r2SCAN predicts that monoclinic Rh₄LaO₈ (C2/m) has a magnetic moment per atom of 0.1 μB per atom.
r2SCAN gives trigonal AlGeO₃ (P3̄1m) a G-modulus of 77.2 GPa, a Young's modulus E of 197 GPa, a Poisson's coefficient ν of 0.28, a ρ of 4.21 g/cm^3, a bulk modulus of 142 GPa and a universal elastic anisotropy index of 1.5.
r2SCAN gives tetragonal MnTiYSi₂ (I4̄m2) a volume magnetization μ_0M of 0.23 T and a spin polarization P at the Fermi energy of -37 %.
r2SCAN+rVV10 predicts that orthorhombic ZnBa₃P₃ (Cmce) has a computed energy gap of 0.0 eV.
HSE06 gives tetragonal NiCeAsO (P4/nmm) a maximum absolute site-projected moment within Ce spheres of 0.89 Bohr magnetons. When it is measured, the ordered moment is 0.37 μB (tetragonal 1111 (ZrCuSiAs type), for Ce, 2 K, neutron powder diffraction).
r2SCAN gives monoclinic Zn₃MgCa₃ (C2/m) a Zn 3d orbital occupancy per atom of 10 and a mean energy of the filled zinc 3d states measured from the Fermi level of -7.34 eV.
r2SCAN+U gives triclinic V₅FeO₁₂ (P1) a volume per atom of 14 Å³/atom.
r2SCAN predicts that NiPdPtAl (I-4m2) has an absolute local spin moment on Ni including SOC of 0.56 Bohr magnetons and a spin contribution to the total magnetic moment with SOC of 0.55 μB per formula unit.
r2SCAN+rVV10 predicts that monoclinic NpPd₂Cs₂Se₄ (C2/m) has a Fermi-level DOS including spin-orbit effects of 0.41 per eV per atom.
r2SCAN predicts that Ni5GaSb (P4/mmm) has a Sb 5s orbital occupancy per atom of 1.6, a mean energy of the filled antimony 5s states measured from the Fermi level of -10.42 eV, a Sb 5p orbital occupancy per atom of 3.6 and a mean energy of the filled antimony 5p states measured from the Fermi level of -4.25 eV.
r2SCAN predicts that rhombohedral SnFe₃Mg₂ (R3̄m) has a d(log moment)/d(log volume) of 0.58 and a bulk modulus of 89.8 GPa.
r2SCAN+rVV10 gives triclinic C₁₄H₁₃Cl₂NO₄ (P1̄) a volume per atom of 10 Å³/atom.